Q: What does PBEsol give for beta-CdAu?
A: The volume is 18 Å³/atom.
In experiments on it, the volume is 18.30 Å³/atom (diffraction).

Task: estimate the PBE result for trigonal ordered Ge₀.₅₆₂₅Si₀.₄₃₇₅ [P3m1] ((10-10) biaxial strain, ε = +1.5%).
Answer: volume 23 Å³/atom

Q: What does PBE+D3(BJ) give for rhombohedral Bi₂Te₂S [R3m]?
A: The volume is 31 Å³/atom.
Measurements on Bi2Te2S (R-3m) find a volume of 32.48 Å³/atom (diffraction).

Q: What does PBEsol give for hexagonal SnClF [P6₃/mmc]?
A: The volume is 31 Å³/atom.
Experiment gives SnClF (Pnma) a volume of 22.59 Å³/atom (diffraction).

Task: estimate the MACE-MPA-0 (machine-learned potential) result for rhombohedral AlScY₂N₄ [R3m].
Answer: volume 12 Å³/atom

Task: estimate the r2SCAN result for CsCl-type AuLu ((111) biaxial strain, ε = -2%).
Answer: volume 21 Å³/atom
In the lab, unstrained AuLu (Pm-3m) shows a volume of 21.35 Å³/atom (diffraction).

Q: What does PET-OMAD-S (machine-learned potential) give for tetragonal ReCaBa₂S₆ [I4/m] ([001] axis strained uniaxially by -3%)?
A: The volume is 24 Å³/atom.

Q: What does EAM (force field) give for rhombohedral Al₇Mo₆ [R-3m] (remark: doubtful: it relaxed to a cell whose proportions differ from the given one's by over 8%)?
A: The volume is 16 Å³/atom.

Q: What does LDA give for rhombohedral GaCuOTe [R3m] (under 2 GPa)?
A: The volume is 15 Å³/atom.

Task: estimate the PET-OMat-S (machine-learned potential) result for orthorhombic MnTiCaSrO₆ [Pmmm] ((001) biaxial strain, ε = -1.5%).
Answer: volume 11 Å³/atom

Q: What does PET-OMAD-S+D3(BJ) (machine-learned potential) give for wurtzite LiBr?
A: The volume is 23 Å³/atom.
When LiBr (Fm-3m) is measured, the volume is 20.81 Å³/atom (diffraction).

Q: What does SevenNet-l3i5 (machine-learned potential) give for tetragonal Ti₂ZrPb₃O₉ [P4mm] ((001) biaxial strain, ε = -3%) (remark: doubtful: it relaxed to a cell whose proportions differ from the given one's by over 8%)?
A: The volume is 15 Å³/atom.

Task: estimate the r2SCAN result for orthorhombic Ti₂ZrHfS₈ [Pmm2].
Answer: volume 23 Å³/atom

Task: estimate the MACE-MPA-0 (machine-learned potential) result for monoclinic NiPt₂IrSi₄ [Pm].
Answer: volume 14 Å³/atom

Task: estimate the PET-OMat-S+D3(BJ) (machine-learned potential) result for I-AuBr ((110) biaxial strain, ε = +2%).
Answer: volume 28 Å³/atom
In experiments on unstrained AuBr (I41/amd), the volume is 27.85 Å³/atom (diffraction).

Q: What does SevenNet-l3i5 (machine-learned potential) give for Al3BiAs2O12 [C2]?
A: The volume is 15 Å³/atom.

Q: What does PBE give for wurtzite InP [P6₃mc]?
A: The volume is 27 Å³/atom.
In experiments on InP (F-43m), the volume is 25.27 Å³/atom (diffraction).

Q: What does PBE give for trigonal GaBP₂ [P3m1] ([0001] axis strained uniaxially by +2%)?
A: The volume is 16 Å³/atom.

Q: What does LDA give for trigonal ordered PbS₀.₅Se₀.₅ [P3m1]?
A: The volume is 32 Å³/atom.

Task: estimate the SevenNet-l3i5 (machine-learned potential) result for Ga4P2AsSb [Pmm2].
Answer: volume 23 Å³/atom

Task: estimate the r2SCAN result for trigonal AlGaInP₃ [P3m1] ((0001) biaxial strain, ε = -1%).
Answer: volume 22 Å³/atom

Task: estimate the PET-OMAD-S (machine-learned potential) result for Sb7GaP4As4 [Pmm2].
Answer: volume 23 Å³/atom

Q: What does MACE-MPA-0 (machine-learned potential) give for trigonal Zn₂CdMgS₄ [P3m1]?
A: The volume is 22 Å³/atom.

Q: What does PBEsol give for monoclinic NbTaSb₂O₁₀ [Pm] ((100) biaxial strain, ε = +1.5%)?
A: The volume is 14 Å³/atom.

Q: What does PBE give for monoclinic Ga₃In₃As₅Sb [Cm] ([010] axis strained uniaxially by +0.75%)?
A: The volume is 28 Å³/atom.

Q: What does PBE+D3(BJ) give for trigonal Re₂Mo₂S₇Se [P3m1] ((0001) biaxial strain, ε = +3%)?
A: The volume is 18 Å³/atom.

Q: What does MACE-MPA-0 (machine-learned potential) give for trigonal Zn₅PbS₃Se₃ [P3m1]?
A: The volume is 24 Å³/atom.

Q: What does PBEsol+D3(BJ) give for alpha-quartz SiO2 [P3221] (+1% biaxial strain in the (0001) plane)?
A: The volume is 13 Å³/atom.
Experiment gives unstrained SiO2 (P3221) a volume of 12.58 Å³/atom (298 K, diffraction).

Q: What does PBEsol give for bcc In?
A: The volume is 26 Å³/atom.
As measured, In (I4/mmm) has a volume of 25.49 Å³/atom (diffraction).

Q: What does PET-OMat-S (machine-learned potential) give for NaNbO3 [R3c]?
A: The volume is 13 Å³/atom.
In the lab, it shows a volume of 11.93 Å³/atom (84 K, diffraction).

Task: estimate the LDA result for In2TeS [Ama2] (at 2 GPa).
Answer: volume 25 Å³/atom

Q: What does PBEsol give for orthorhombic Cs₂S₃ [Cmc2₁] ((010) biaxial strain, ε = +2%)?
A: The volume is 34 Å³/atom.
Measurements on unstrained Cs2S3 (Cmc21) find a volume of 34.21 Å³/atom (diffraction).